Si3C2Ge in C2, (100)-oriented surface, thickness t = 10.2 Å by PBE → electron affinity χ 4.6 eV
coesite (SiO2), N_O (site 3 of 5), substituted fraction x = 1/16 by r2SCAN → total magnetic moment per cell 1 μB
TiIrSi2 in Pmn21 by PET-MAD-S 1.6 (machine-learned potential) (remark: without LO-TO splitting) → ω_max(Γ) 399 cm⁻¹
Sn2LiAs2, (11-20)-oriented film, approximately 8 Å thick, with Zn on the outermost Sn sites by PBE → electron affinity χ 4.3 eV
MoNbSe4 in P-6m2, Ta_Mo, substituted fraction x = 1/4 by PBE+D3(BJ) → substitutional energy -0.6 eV
ZnMg3Ge2Si2N8 in P1 by LDA → formation enthalpy -1.1 eV/atom
wurtzite InP in P63mc, (10-10) surface, 14.6 Å film by LDA → theoretical E_gap 1.0 eV; vs experimental value: InP (P63mc): band gap = 1.42 eV (nanostructure, 300 K, photoluminescence)
BiSb3Te2Se4, sheet by PBE (remark: doubtful) → ionization potential (IP) 5.4 eV